Ba5PbSr2Ta4O18 (P-6) by r2SCAN+rVV10 => formation energy from the elements -3.17 eV/atom
Lu4SnN2S (P-6m2) by HSEsol => DOS within ~0.2 eV of E_F 0.237 states/eV per atom
ordered Cd0.8Mg0.2Te (I-4m2) by DD-RSH-CAM => theoretical band gap 2.12 eV
ordered In0.25Ga0.75Sb (P-4m2) by DFT (r2SCAN) => formation energy from the elements -0.22 eV/atom
MgRu2Ge2 (I4/mmm) by DFT (PBEsol) => lowest zone-center optical phonon frequency (negative if imaginary) 118.3 cm^-1, basal-plane resistivity due to electron-phonon scattering at room temperature 21.57 μΩ cm, phonon-limited resistivity along the c axis at room temperature 41.34 μΩ cm, λ_e-ph 0.164, 300 K electron mean free path 16.54 nm
Nb4SiC2Sb (P-6m2) by SevenNet-l3i5 (machine-learned potential) => VRH shear modulus G 61.03 GPa, modulus of elasticity (Hill average) 163.2 GPa, elastic stiffness constant C11 239.5 GPa, elastic stiffness constant C12 121.4 GPa, elastic stiffness constant C13 134.2 GPa, elastic stiffness constant C33 247.0 GPa
Ca2PdZn3 (R-3m) by DFT (PBEsol) => elastic stiffness constant C33 120.7 GPa, elastic stiffness constant C44 34.00 GPa, orientationally averaged unscreened plasma frequency 5.935 eV, intraband plasma frequency ω_p (E ∥ ab) 6.117 eV, Drude ħω_p (c-axis component) 5.553 eV, direction-averaged resistivity scaling figure of merit (ρ_0λ) 9.717 10⁻¹⁶ Ω m²
W2CrSi2C5 (P3m1) by DFT (LDA) => magnetic moment 0.11 μB per atom
CeScSi (I4/mmm) by PBEsol+SOC => DOS within ~0.2 eV of E_F 3.171 states/eV per atom, largest atomic spin magnetic moment 0.573 μ_B, max. abs. orbital moment on a single atom 0.420 μ_B; vs expt.: CeScSi (P-1): ordered moment 1.51 μB (for Ce, 1.5 K, neutron powder diffraction)
LiAl2TaO6 (Pnnm) by AK13 => orientationally averaged effective hole mass (harmonic average) 1.950 mₑ
CuPtAl2 (Cmmm), on the lattice of IrPtAl2 by hybrid DFT (HSE06) => DOS within ~0.2 eV of E_F 0.225 states/eV per atom, average Fermi velocity 9.644 10⁵ m/s
Na3BiS4 (I-42m) by hybrid DFT (HSE06) => atomic volume 29.9 Å³ per atom
HfZr2Se3Te3 (P3m1), at 4.5 GPa by MS-PBEl => DOS within ~0.2 eV of E_F 0.260 states/eV per atom
RbLi2CuSe2 (I4mm) by hybrid DFT (HSE06) => optical absorption threshold at 10 per micron 4.173 eV, reflectivity at 589 nm 12.54 %, index of refraction n for 589 nm light 2.096, optical constant k at λ = 589 nm 0.000, index of refraction n for 193 nm light 1.915, optical constant k at λ = 193 nm 1.987
AgSnF3 (P1) by DFT (PBEsol) => formation energy from the elements -1.74 eV/atom
ordered Na2Al0.5In0.5I3 (C2/m) by hybrid DFT (HSE06) (remark: doubtful: it includes the strain energy of another functional's geometry) => alloy formation enthalpy from the Immm parent compounds Na2AlI3 and Na2InI3 0.707 meV/atom